DFT results

Within r2SCAN meta-GGA, tetragonal Ag2Cu2O3 (I4_1/amd) (at a pressure of 6 GPa) is found to have a unit-cell edge length a of 5.756 Å, a unit cell dimension c of 10.70 Å, a crystallographic density D_x of 7.321 g/cm3, a mean nearest-neighbor separation of 1.943 Å, a shortest center-to-vertex distance in the O coordination polyhedron of 1.884 Å and a maximum distance from O to its first-shell neighbors of 2.049 Å. Experiment gives Ag2Cu2O3 (I41/amd) at ambient pressure a = 5.898, c = 10.714 Å (single crystal, single-crystal X-ray diffraction).

Within GGA-PBEsol, monoclinic Pd3Co2In2 (C2/m) is found to have a unit-cell edge length a of 8.479 Å, a lattice parameter b of 4.076 Å, a unit cell dimension c of 6.110 Å, a crystallographic density D_x of 10.63 g/cm3, a mean nearest-neighbor separation of 2.538 Å and a β (conventional cell) of 99.45 °.

tetragonal Mo3Cr5 (P4/mmm) was studied in GGA-PBEsol, where its unit-cell edge length a equals 2.945 Å, its unit cell dimension c equals 11.78 Å, its crystallographic density D_x equals 8.906 g/cm3 and its mean nearest-neighbor separation equals 2.533 Å.

hexagonal La2YScO6 (P-6m2) was studied in HSE06 hybrid DFT, where its unit-cell edge length a equals 6.051 Å, its unit cell dimension c equals 6.152 Å, its crystallographic density D_x equals 4.321 g/cm3, its mean nearest-neighbor separation equals 2.261 Å, its shortest center-to-vertex distance in the Sc coordination polyhedron equals 2.215 Å and its maximum distance from Sc to its first-shell neighbors equals 2.215 Å.

Within r2SCAN+D3(BJ), Ti3PtS8 (R-3m) (at 1.5 GPa) is found to have a unit-cell edge length a of 6.747 Å, a unit cell dimension c of 17.21 Å, a crystallographic density D_x of 4.371 g/cm3, a mean nearest-neighbor separation of 2.400 Å, a shortest center-to-vertex distance in the Pt coordination polyhedron of 2.400 Å and a maximum distance from Pt to its first-shell neighbors of 2.400 Å.

Within HSE06 hybrid DFT, SnGe3Se3Te (Amm2) (+2% biaxial strain in the (100) plane) is found to have a unit-cell edge length a of 4.063 Å, a lattice parameter b of 8.383 Å, a unit cell dimension c of 12.10 Å, a crystallographic density D_x of 5.650 g/cm3, a mean nearest-neighbor separation of 2.689 Å and a shortest center-to-vertex distance in the Se coordination polyhedron of 2.556 Å.

Within HSE06 hybrid DFT, Y2NbVO8 (I-4m2) is found to have a unit-cell edge length a of 7.178 Å, a unit cell dimension c of 6.461 Å, a crystallographic density D_x of 4.485 g/cm3, a mean nearest-neighbor separation of 1.854 Å, a shortest center-to-vertex distance in the Nb coordination polyhedron of 1.829 Å and a maximum distance from Nb to its first-shell neighbors of 1.829 Å.

tetragonal YLu5Ru4Ni2 (I4/mmm) (at a pressure of 1.5 GPa) was studied in r2SCAN meta-GGA, where its unit-cell edge length a equals 4.701 Å, its unit cell dimension c equals 19.54 Å, its crystallographic density D_x equals 11.43 g/cm3, its mean nearest-neighbor separation equals 2.835 Å, its shortest center-to-vertex distance in the Lu coordination polyhedron equals 2.810 Å and its maximum distance from Lu to its first-shell neighbors equals 3.324 Å.

monoclinic Sn3Pb3S2Te4 (Pm) (under uniaxial strain of -0.5% in the [100] direction) was studied in HSE06 hybrid DFT, where its unit-cell edge length a equals 7.629 Å, its lattice parameter b equals 4.418 Å, its unit cell dimension c equals 11.09 Å, its crystallographic density D_x equals 6.897 g/cm3, its mean nearest-neighbor separation equals 2.906 Å and its shortest center-to-vertex distance in the Sn coordination polyhedron equals 2.677 Å.

Within GGA-PBEsol, orthorhombic Cr3Au5 (Cmmm) ((001)-plane biaxial strain: +1.5%) (remark: not the ground state) is found to have a unit-cell edge length a of 7.328 Å, a lattice parameter b of 8.571 Å, a unit cell dimension c of 4.204 Å, a crystallographic density D_x of 14.35 g/cm3, a mean nearest-neighbor separation of 2.749 Å and a shortest center-to-vertex distance in the Cr coordination polyhedron of 2.670 Å.

Within r2SCAN meta-GGA, monoclinic Ti2TaW6 (C2/m) is found to have a unit-cell edge length a of 13.11 Å, a lattice parameter b of 4.471 Å, a unit cell dimension c of 5.281 Å, a crystallographic density D_x of 15.83 g/cm3, a mean nearest-neighbor separation of 2.723 Å and a β (conventional cell) of 110.8 °.

Within r2SCAN meta-GGA, trigonal Cr2NbWN4 (P3m1) is found to have a unit-cell edge length a of 3.158 Å, a unit cell dimension c of 10.40 Å, a crystallographic density D_x of 8.073 g/cm3, a mean nearest-neighbor separation of 1.915 Å, a shortest center-to-vertex distance in the W coordination polyhedron of 2.000 Å and a maximum distance from W to its first-shell neighbors of 2.139 Å.

monoclinic Al2W2O7 (C2/m) was studied in r2SCAN meta-GGA, where its unit-cell edge length a equals 7.006 Å, its lattice parameter b equals 7.101 Å, its unit cell dimension c equals 5.031 Å, its crystallographic density D_x equals 7.284 g/cm3, its mean nearest-neighbor separation equals 1.789 Å and its β (conventional cell) equals 103.6 °.

CdZn3S3Se (Pmm2) was studied in r2SCAN meta-GGA, where its unit-cell edge length a equals 3.932 Å, its lattice parameter b equals 3.932 Å, its unit cell dimension c equals 11.25 Å, its crystallographic density D_x equals 4.618 g/cm3 and its mean nearest-neighbor separation equals 2.385 Å.

Within HSE06 hybrid DFT, rhombohedral perovskite potassium metaniobate is found to have a unit-cell edge length a of 5.671 Å, a unit cell dimension c of 6.983 Å, a crystallographic density D_x of 4.611 g/cm3, a mean nearest-neighbor separation of 2.049 Å, a shortest center-to-vertex distance in the Nb coordination polyhedron of 1.873 Å and a maximum distance from Nb to its first-shell neighbors of 2.159 Å. Experiment gives KNbO3 (Amm2) a density of 4.64 g/cm³ (298 K).

Sb2Se2Te (R3m) was studied in r2SCAN+rVV10, where its unit-cell edge length a equals 4.118 Å, its unit cell dimension c equals 29.57 Å, its crystallographic density D_x equals 6.070 g/cm3 and its mean nearest-neighbor separation equals 2.908 Å. Experiment gives it a = 4.112, c = 29.495 Å (diffraction).